Task: estimate the DFT (PBEsol) result for RuCeSbO [P4/nmm] (remark: without LO-TO splitting).
Answer: highest zone-center phonon frequency 343 cm⁻¹

Task: estimate the DFT (r2SCAN) result for Zn₂PbK₂S₄ [C2/m].
Answer: mean electron effective mass 0.51 electron masses

Q: What does MACE-MPA-0 (machine-learned potential) give for HfZrC2 [P3m1]?
A: The energy relative to the P63/mmc order is 10.69 meV/atom.

Q: What does M11 give for CrCsSO₆ [P312] (spins parallel)?
A: The largest spin moment on one atom is 1.179 μB.

Q: What does hybrid DFT (HSE06) give for chalcopyrite CdGeP2 [I-42d]?
A: The lattice constant a is 5.762 Å, the lattice constant c is 10.84 Å, the density is 4.561 g/cm³, the mean distance to the nearest neighbour is 2.393 Å, the shortest distance from Cd to its first shell of neighbours is 2.569 Å and the longest distance from Cd to its first shell of neighbours is 2.569 Å.
Experimentally, CdGeP2 (I-42d) has a = 5.741, c = 10.775 Å (chalcopyrite, 298 K) and a density of 4.62 g/cm³ (chalcopyrite, from lattice constants).

Q: What does DFT (r2SCAN) give for Co₄RhTa [F-43m]?
A: The net magnetic moment is 1.20 μB per atom.

Task: estimate the r²SCAN+rVV10 result for Co₅W₄Nb [P4/mmm].
Answer: density of states within about 0.2 eV of the Fermi level 1.214 states/eV per atom

Q: What does DFT (PBEsol) give for Th₂NAsO [P3m1]?
A: The volume is 19.4 Å³ per atom.

Task: estimate the DFT (r2SCAN) result for Cs3OsS4 [I4/mmm].
Answer: density of states within about 0.2 eV of the Fermi level 0.570 states/eV per atom, spin polarisation near the Fermi level 80.45 % and largest spin moment on one atom 0.802 μB

Task: estimate the PET-OMat-S (machine-learned potential) result for ScNbRuIn [P4mm] (-0.8% uniaxial strain along [100]).
Answer: volume 19.0 Å³ per atom

Q: What does MS0 give for Al₄GaRhSc [P4/mmm]?
A: The volume is 16.9 Å³ per atom.

Q: What does PET-MAD-S 1.6 (machine-learned potential) give for Zn₂SnPbTe₄ [P3m1]?
A: The volume is 36.0 Å³ per atom.

Q: What does HSE06+BSE give for lithium tantalate [R-3c]?
A: The binding energy of the lowest direct exciton is 0.494 eV and the refractive index at 589 nm with excitons is 2.304.
Measurements on LiTaO3 (R3c) find a refractive index of 2.1834 (single crystal, at 600 nm).

Task: estimate the PET-MAD-S 1.6 (machine-learned potential) result for stannite-type copper zinc germanium sulfide (+4.5% shear strain between [001] and [100]).
Answer: energy relative to the unstrained cell 5.042 meV/atom and shear stress 2.030 GPa

Q: What does MACE-MPA-0 (machine-learned potential) give for AgLa₃N₃ [P4/mmm]?
A: The volume is 18.8 Å³ per atom.

Q: What does DFT (PBEsol) give for WSiO₄ [Pmmm] (Pmm2 order with 50% unlike pairs) (remark: doubtful: a label or description may not fit the structure that was computed)?
A: The energy relative to the I41md order is -18.20 meV/atom.

Q: What does DFT-LDA give for C₆H₂₈N₆S₆Ge₂ [P-1] (remark: doubtful: the cell isn't fully relaxed)?
A: The formation energy is -0.49 eV per atom.

Q: What does PET-MAD-S 1.6 (machine-learned potential) give for V₂NbTaPbO₁₁ [R3m] (+2% biaxial strain in the (0001) plane)?
A: The energy relative to the unstrained cell is 6.823 meV/atom and the mean in-plane stress, positive in tension is 3.596 GPa.

Task: estimate the DFT (PBEsol) result for Cu₂Ag₂Ru₃ [I4mm].
Answer: formation energy 0.31 eV per atom

Task: estimate the r²SCAN+D3(BJ) result for C₁₂H₈AgN₅Se₃ [C2].
Answer: density 2.532 g/cm³, mean distance to the nearest neighbour 1.288 Å, lattice constant a 24.97 Å, lattice constant b 6.355 Å, lattice constant c 4.694 Å and β of the conventional cell 93.04 °

Task: estimate the DFT (PBEsol) result for Al₂Pd₅U [I4/mmm].
Answer: volume 15.6 Å³ per atom

Q: What does hybrid DFT (HSE06) give for Ag₄Pt₅Rh [P4/mmm]?
A: The volume is 15.9 Å³ per atom.

Q: What does DFT (PBEsol) give for HfBaAs₂O₈ [P-3m1]?
A: The mean electron effective mass is 0.47 electron masses.

Task: estimate the DFT-LDA result for ScCoC [P42/mmc] (spins alternating (001) planes).
Answer: calculated band gap 0.00 eV

Q: What does DFT (PBEsol) give for Pt₂TaMg [Fm-3m]?
A: The formation energy is -0.60 eV per atom.

Task: estimate the HISS result for Zr₆Ge₂N [P-31m] (-2% biaxial strain in the (11-20) plane).
Answer: volume 20.0 Å³ per atom

Q: What does hybrid DFT (HSE06) give for CdCuNaS₂ [P3m1] (at 4.5 GPa)?
A: The mean electron effective mass is 0.22 electron masses.

Task: estimate the DFT (PBEsol) result for MgHg3S2Se2 [Fmm2].
Answer: volume 26.4 Å³ per atom

Task: estimate the DFT (PBEsol) result for InHfLu [P4/nmm].
Answer: volume 24.2 Å³ per atom

Q: What does HSE03 give for ordered SrS₀.₈Se₀.₂ [C2/m]?
A: The calculated smallest direct gap is 3.470 eV.

Task: estimate the DFT (PBEsol) result for CdSnS₂ [P-3m1] (on the lattice of SnHgS2).
Answer: mean distance to the nearest neighbour 2.833 Å and mean distance from the Cd site to its 12 nearest neighbours 3.603 Å

Task: estimate the DFT (r2SCAN) result for EuZnIn [Imm2] (-0.8% biaxial strain in the (001) plane).
Answer: net magnetic moment 2.38 μB per atom
When unstrained EuZnIn (alloy, Imma) is measured, the saturation moment per atom is 2.333 μB (in a saturating field, 5 K, magnetisation).